Crystal, Symmetry, Case, Theory, Computed band gap [eV], experiment
cubic Hg₄SeTe₃, P4̄3m, -, LDA, 0.00, -
tetragonal intermetallic RuFe₂Ni, P4/mmm, -, AM05, 0.00, -
rhombohedral zinc cadmium titanium oxide (ZnCdTi₂O₆), R3, -, LDA, 3.03, -
orthorhombic perovskite NaO₃Sb (100), -, 11.0 Å thick, HSE06@PBE, 2.49, "bulk NaO3Sb (ilmenite, R-3): band gap 3.6 eV"
GeSi5, Imm2, "(100) surface, 5.8 Å film, hydrogen-capped", HSEsol, 2.14, -
monoclinic nickel indium antimonide (Ni₃In₂Sb₂), Cm, -, PBE, 0.00, -
monoclinic Mo₄S₃Se₂Te₃, Pm, -, HSE06, 1.05, -
zinc-blende ZnS, F-43m, -, B3LYP, 3.85, band gap 3.66 eV (β)
3C-SiC, F-43m, "(110) surface, 9.2 Å film, hydrogen-capped", PBE0@PBE, 3.62, "bulk SiC (β, sphalerite, F-43m): band gap 2.3 eV (298 K)"
cubic GeMg₂ (111), -, 7.4 Å thick, HSE06@PBE, 1.15, bulk GeMg2 (Fm-3m): band gap 0.57 eV
ruthenium nickel silicide (RuNiSi₂), -, "thin film exposing the (110) face, ca. 8 Å thick, outermost ruthenium exchanged for iridium", LDA, 0.00, -
CuPt-type AsGa₂Sb (112̄0), -, 4.2 Å thick, PBE+D3(BJ), 1.20, "bulk GaAs0.5Sb0.5 (alloy, F-43m): band gap 0.81 eV"
ilmenite-type O₃SnZn, R3̄, -, PBEsol, 1.48, "optical gap 3.7 eV (at an unstated temperature, by optical absorption)"
trigonal gallium aluminum nitride (GaAlN₂), P3m1, "(112̄0) surface plane, 7.9 Å thick", PBE, 2.04, -
ferroelectric LiTaO3, R3c, -, r2SCAN, 4.30, "optical gap 4.7 eV (near-stoichiometric ferroelectric LiTaO3, UV-visible-NIR absorption)"
4H-Ag, P63/mmc, "(0001) surface, 16.3 Å film", WC, 0.00, "bulk Ag (Fm-3m): band gap 0 eV (a metal, no gap)"